We ran r2SCAN+rVV10 on Ir1 P1 S1 (P2_13, no. 198) and found that its calculated band gap is 2.0 eV.
When the (001) face of Ba2 In1 (Pnma, no. 62) is calculated with r2SCAN meta-GGA, the work function is 2.2 eV.
When ZrSiO4 (amorphous) is measured, the band gap is 6.0 eV. We ran HSE06 hybrid DFT on reidite (ZrSiO4) (I41/a) and found that its calculated band gap is 6.0 eV.
When the (110) face of beta-AgAlO2 is calculated with r2SCAN meta-GGA (remark: from the mean of two faces 0.8 eV apart), the semilocal electron affinity is 4.98 eV and the semilocal ionisation energy is 6.24 eV.
When Ag2 Cd1 Ge1 S4 (Pna21) is measured, the optical gap is 2.32 eV (at an unstated temperature, by diffuse reflectance spectroscopy). When Ag2 Cd1 Ge1 S4 (I-4, no. 82) is calculated with HSE06 hybrid DFT, the calculated least direct gap is 1.94 eV and the calculated band gap with spin-orbit coupling is 1.93 eV.
When a neutral Cu-site vacancy in Cu1 La2 Pt1 (Pmc2_1, no. 26) is calculated with r2SCAN meta-GGA, the change of the net moment by a vacancy is 0.00 μB.
When Sr2La2O5 (Cmcm) is calculated with r2SCAN meta-GGA, the net moment is 0.0 μB/atom.
We ran r2SCAN meta-GGA on C1 Pd32 (Pm-3m, no. 221) (spin polarization neglected) and found that its density is 11.68 g/cm³, its cohesive energy is 4.18 eV/atom and its states at Fermi level is 1.827 per eV per atom.
When Sc5 Si1 Te5 (C2/m, no. 12) is calculated with r2SCAN+rVV10, the bulk modulus is 60 GPa.
When Mn3CoRu9 (P1) is calculated with r2SCAN meta-GGA, the net moment is 0.0 μB/atom.
We ran r2SCAN meta-GGA on the (10-17) face of calcite-type TiBO3 (R-3c, no. 167) (remark: may be polar) and found that its surface energy is 1.3 J/m2.
We ran r2SCAN+rVV10 on the (011) face of Cu1 Sc1 Sr1 Te3 (Cmcm, no. 63) (atoms: as cut) and found that its semilocal ionisation energy is 4.35 eV and its semilocal electron affinity is 3.89 eV.